Calculated properties

crystal & symmetry & case & method & result & expt. \\
\hline
CsNa$_{2}$Sb & R$\bar{3}$m & - & SCAN0 & computed minimum vertical band gap 1.626 eV & - \\
c-boron arsenide & - & - & evGW0@r2SCAN & computed minimum vertical band gap 4.325 eV & smallest direct gap 4.12 eV (298 K, ellipsometry) \\
TaMnIrAl & F$\bar{4}$3m & - & DFT (r2SCAN) & computed minimum vertical band gap 0.671 eV & - \\
zinc molybdate & P2$_{1}$/c & - & hybrid DFT (HSE06) & computed minimum vertical band gap 5.966 eV & ZnMoO4 (P2/c): optical gap 3.17 eV (at an unstated temperature, by optical absorption, on a powder of microcrystals) \\
Pb$_{3}$CdSnS$_{5}$ & R3m & +0.5% [0001] uniaxial strain & hybrid DFT (HSE06) & computed minimum vertical band gap 0.787 eV; energy difference ΔE with respect to the unstrained lattice 0.119 meV/atom; stress along the uniaxial loading direction (positive for tension) 0.314 GPa & - \\
GaAl$_{4}$P$_{5}$ & I$\bar{4}$m2 & fixed GaAl$_{4}$As$_{5}$ cell & hybrid DFT (HSE06) & computed minimum vertical band gap 2.500 eV & - \\
Al2O3 & Cmc21 & +2% biaxial strain in the (001) plane & DD-r2SCANH & computed minimum vertical band gap 8.263 eV & unstrained Al2O3 (α, R-3c): band gap 8.7 eV (single crystal) \\
yttrium oxyfluoride & Pnma & - & hybrid DFT (HSE06) & computed minimum vertical band gap 7.405 eV & YOF (R-3m): band gap 7.2 eV (powder) \\